| crystal | space group | system | functional | remark | result | expt. |
|---|---|---|---|---|---|---|
| scheelite-type CaWO4 | - | - | DFT (PBEsol) | - | median energy of the optical transitions 8.039 eV | - |
| MnPdSb4 | P2/m | spins up-down-up-down | HSEsol | - | calculated band gap 0.0 eV | - |
| Cd4MgHgBe2Te8 | Imm2 | +3.6% shear strain between [001] and [010] | DFT (PBEsol) | - | calculated smallest direct gap 0.841 eV | - |
| LaKF4 | P4/mmm | - | DFT (PBEsol) | - | shear modulus (Hill average) 28.81 GPa; Young's modulus (Hill average) 74.12 GPa; elastic constant C11 126.8 GPa; elastic constant C12 43.54 GPa; elastic constant C13 30.33 GPa | - |
| Pb4GeSe5 | I4 | - | PET-MAD-S 1.6 (machine-learned potential) | without LO-TO splitting | highest zone-center phonon frequency 173 cm⁻¹ | - |
| SrLaVO4 | Cmcm | - | MACE-MPA-0 (machine-learned potential) | - | highest zone-centre vibration of the computed cell 659.0 cm⁻¹; energy relative to the I4mm order 18.78 meV/atom | - |
| CuTeBiSe | R3m | - | HSE06 hybrid DFT | - | volume 31 Å³ per atom | - |
| MnGa2Al6 | P-62m | +2% uniaxial strain along [0001], other dimensions held | DFT (PBEsol) | doubtful | density of states within about 0.2 eV of the Fermi level 0.363 states/eV per atom | - |
| VCr2GaB4 | Pmmm | - | r2SCAN meta-GGA | - | density of states within about 0.2 eV of the Fermi level 0.447 states/eV per atom; shear modulus (Hill average) 157.5 GPa; Young's modulus (Hill average) 392.7 GPa; Poisson's ratio (Hill average) 0.246; longitudinal speed of sound in a polycrystal 8.581 km/s; transverse speed of sound in a polycrystal 4.977 km/s | - |
| UWN4 | P4/mmm | +1.5% biaxial strain in the (001) plane | SevenNet-l3i5 (machine-learned potential) | - | volume 11 Å³ per atom | - |
| CsKInBi | R3m | at 0.5 GPa | HSE06 hybrid DFT | - | calculated smallest direct gap 0.998 eV; hole mass (harmonic mean over directions) 0.578 m_e | - |
| PbAg2SnS4 | I222 | on the lattice of CaAg2SnS4 | HSE06 hybrid DFT | - | mean distance to the nearest neighbour 2.478 Å; mean distance from the Pb site to its 4 nearest neighbours 2.943 Å | - |
| 2H-Ge | - | - | DFT (PBEsol) | - | bulk modulus 66 GPa | Ge (diamond cubic, Fd-3m): bulk modulus = 77 GPa |
| Ca2BiI | R-3m | on the lattice of Sr2BiI | DFT-LDA | - | mean electron effective mass 0.16 electron masses | - |
| NbAg2 | Immm | - | r2SCAN meta-GGA | - | elastic Debye temperature 231.6 K | - |
| RbPbBi | P63mc | +3% biaxial strain in the (11-20) plane | HSE06 hybrid DFT | - | calculated band gap 0.4 eV | - |
| Ni5Au3 | Cmmm | - | EAM (force field) | - | volume 13 Å³ per atom | - |
| BaAg2IrF8 | P2/m | - | DFT (PBEsol) | - | volume 15 Å³ per atom | - |
| Co6Pd2Sn3Sb | Pmm2 | - | DFT (PBEsol) | - | density 9.199 g/cm³; mean distance to the nearest neighbour 2.525 Å; lattice constant a 4.284 Å; lattice constant b 5.044 Å; lattice constant c 8.723 Å; mean distance from the Co site to its 10 nearest neighbours 2.548 Å | - |
| C5H9NO3S | P1 | at 1.5 GPa | rVV10 | - | lowest optical phonon at the zone centre (negative if imaginary) 83.94 cm⁻¹ | - |
| Cu2HgSnS4 | I-42m | - | r2SCAN-L | - | volume 22 Å³ per atom | - |
| Y6WS12 | R-3 | -1.6% biaxial strain in the (0001) plane | r2SCAN meta-GGA | - | volume 23 Å³ per atom | - |
| Pt5Cu3 | P4/mmm | - | DFT (PBEsol) | - | volume 14 Å³ per atom | - |
| WC | F-43m | - | RPA@r2SCAN | - | energy relative to the P4/nmm structure 351.0 meV/atom | - |